First-principles data

Compound; Symmetry; Case; Theory; Volume per atom [Å^3/atom]; measured
ordered LaAs0.75Sb0.25; Cmmm; -; DFT (r2SCAN); 31; -
dicopper tin trisulfide (Cu2SnS3); Imm2; biaxial ε_∥ = -2%, (001) plane; DFT (PBEsol); 19; unstrained Cu2SnS3 (Cc): volume = 20.06 Å³/atom (293 K, diffraction)